DFT results

Co4N (Pm-3m), -1.5% biaxial strain in the (111) plane by TASK -> magnetic moment 1.40 Bohr magnetons per atom
V4SiTe8 (No. 216) by HSE -> magnetic moment 0.61 Bohr magnetons per atom
VCrIr3Co3 (No. 187) by optB88-vdW (remark: doubtful) -> magnetic moment 0.15 Bohr magnetons per atom
CrCl3 (R-3c), on the lattice of MoCl3 by mTASK -> magnetic moment 0.00 Bohr magnetons per atom; vs lab value: unstrained CrCl3 (rhombohedral low-temperature phase, R-3): saturation moment per atom 0.75 μB (in a saturating field, 2 K, magnetization)
Cs2MoOF5 (No. 107), -2.4% equibiaxial strain in (001) by GGA-PBEsol -> magnetic moment 0.11 Bohr magnetons per atom
manganese aluminum (MnAl) (No. 123) by HSE -> magnetic moment 1.84 Bohr magnetons per atom
YbMn2Sb2 (No. 164) by HSE -> magnetic moment 0.00 Bohr magnetons per atom
VPd3 (No. 166) by AM05 -> magnetic moment 0.30 Bohr magnetons per atom
La3MoO6 (No. 148) by optB88-vdW (remark: not the ground state) -> magnetic moment 0.20 Bohr magnetons per atom
Nb2Mn3Sn (No. 166), constrained to the Nb2Mn3Ge lattice by mBEEF -> magnetic moment 0.77 Bohr magnetons per atom
CoNi2Ga (P4/mmm), -1% uniaxial strain along [001] by OFR2 -> magnetic moment 0.51 Bohr magnetons per atom
Co3PtMn4 (No. 229) by HISS -> magnetic moment 2.76 Bohr magnetons per atom